Computed values

| Compound | Symmetry | Case | Functional | Remark | Atomic volume [A^3/atom] | experiment |
|---|---|---|---|---|---|---|
| Nb | Im-3m | at 4 GPa | LAK | - | 19 | Nb (Im-3m) at ambient pressure: volume 17.98 Å³/atom (diffraction) |
| NbMo3S6Se2 | P3m1, no. 156 | - | GFN1-xTB (tight binding) | - | 18 | - |
| Cd4Mg2S3Se3 | P-3m1, no. 164 | - | r²SCAN | - | 21 | - |
| marcasite-type FeSe2 | Pnnm | -1.5% uniaxial strain along [001] | GGA-PBE | doubtful | 17 | unstrained FeSe2 (Pnnm): volume 16.52 Å³/atom (198 K, diffraction) |
| Li2FeO3 | C2/m, no. 12 | biaxially strained by -2% in the (001) plane | GGA-PBEsol | - | 8 | - |
| HfWV2Si4 | Pm, no. 6 | - | PET-OMat-S (machine-learned potential) | - | 15 | - |
| Pb2ZrHfO6 | Fm-3m, no. 225 | - | SevenNet-0 (machine-learned potential) | - | 15 | - |
| ZrTiO4 | Pmn2_1, no. 31 | biaxially strained by -1.5% in the (001) plane | rigid-ion Morse (force field) | - | 11 | - |
| SiSn | P3m1, no. 156 | biaxially strained by +3% in the (0001) plane | MACE-MPA-0 (machine-learned potential) | - | 28 | - |
| Zr3V2N5 | Immm, no. 71 | - | GGA-PBEsol | - | 11 | - |
| NaHNb2O6 | R3, no. 146 | - | SevenNet-0 (machine-learned potential) | - | 12 | - |
| Pb2ZrSnO6 | Pmm2, no. 25 | biaxially strained by +0.5% in the (001) plane | GGA-PBE | - | 15 | - |